Calculated properties

rhombohedral Sc₂InGaO₆ (R32, no. 155), R32-ordered, unlike-pair fraction 100%
functional: PBE
calculated band gap Eg: 3.1 eV

monoclinic NaAu₃S₂ (C2/m, no. 12)
functional: PBE
calculated band gap Eg: 1.1 eV

trigonal Ga₃AlAs₄ (P3m1, no. 156), under uniaxial strain of -1.5% in the [0001] direction
functional: LDA
calculated band gap Eg: 0.4 eV
expt.: Ga0.75Al0.25As (alloy, F-43m): band gap = 1.81 eV (film, 300 K, direct, reflectivity)

Rb2Pd3S4 (Fddd)
functional: rev-vdW-DF2
calculated band gap Eg: 1.1 eV

LaAgHf2O6 (P4/mmm), at 8 GPa
functional: PBEsol
calculated band gap Eg: 1.6 eV

cubic Fe₂Ni (Fm-3m, no. 225)
functional: r2SCAN
calculated band gap Eg: 0.0 eV

tetragonal GeSiS₄ (I-4, no. 82), under uniaxial strain of +2.4% in the [110] direction
functional: LAK
calculated band gap Eg: 3.0 eV

monoclinic In₅AlN₃As₃ (Cm, no. 8), +2.25% strain along [010], no Poisson relaxation
functional: PBE
calculated band gap Eg: 0.0 eV

tetragonal BaTiO₃, under uniaxial strain of +1% in the [001] direction
functional: PBEsol
calculated band gap Eg: 1.8 eV
expt.: unstrained BaTiO3 (tetragonal, P4mm): band gap = 3.2 eV (approximate)

montroydite (HgO) (Pnma, no. 62)
functional: HSE06
calculated band gap Eg: 2.2 eV
expt.: band gap = 2.2 eV (at an unstated temperature)

rhombohedral YAlO₃ (R-3, no. 148)
functional: PBE
calculated band gap Eg: 4.9 eV

tetragonal TiNbO₄ (I-4m2, no. 119), +2.4% biaxial strain parallel to (001)
functional: vdW-DF
calculated band gap Eg: 0.0 eV